First-principles data

zirconium disulphide (ZrS2) (C2/m); DFT-r2SCAN; mean atomic volume 23.2 Å3/atom
diniobium pentoxide (Nb2O5) (C2/m), +3% uniaxial strain parallel to [001]; DFT-PBEsol; mean atomic volume 18.0 Å3/atom; vs experiment: unstrained Nb2O5 (C2/m): volume = 14.64 Å³/atom (diffraction)
Sr2CsO6I (R3); BLYP+D3(BJ); mean atomic volume 18.5 Å3/atom
NbTiBa2O6 (Fm-3m), at p = 6 GPa; r²SCAN+D3(BJ)-ATM; mean atomic volume 12.8 Å3/atom
ZnNb2Hf2 (I4/mmm); DFT-PBEsol; mean atomic volume 18.3 Å3/atom
In5AlAs2Sb4 (P3m1); DFT-PBEsol; mean atomic volume 31.5 Å3/atom
HfIr2In (I4/mmm); BLYP; mean atomic volume 18.0 Å3/atom
PtNiMoTa (Pmmm); SCAN+rVV10; mean atomic volume 14.2 Å3/atom
Lu4PbBaO8 (Amm2), (001) plane strained biaxially by +3%; DFT-PBEsol; mean atomic volume 15.0 Å3/atom
SiS2 (P3221), at 1.5 GPa; r²SCAN-L; mean atomic volume 20.6 Å3/atom; vs experiment: SiS2 (I-42d) at ambient pressure: volume = 21.34 Å³/atom (diffraction)
GaBiF6 (R-3); DFT-PBEsol; mean atomic volume 15.3 Å3/atom
Mg5ZnTe6 (P-31m), -2% uniaxial strain along [0001]; DFT-HSE06; mean atomic volume 25.5 Å3/atom
Au4Ta (I4/m); LAK; mean atomic volume 18.4 Å3/atom
WHf2Zr (P4/mmm); DFT-PBEsol; mean atomic volume 19.9 Å3/atom
ZrW2S5Se (Cm), at 1.5 GPa; rVV10; mean atomic volume 20.0 Å3/atom
ordered AgBr0.2I0.8 (I4/mmm), (110) plane strained biaxially by +2%; DFT-PBEsol; mean atomic volume 26.7 Å3/atom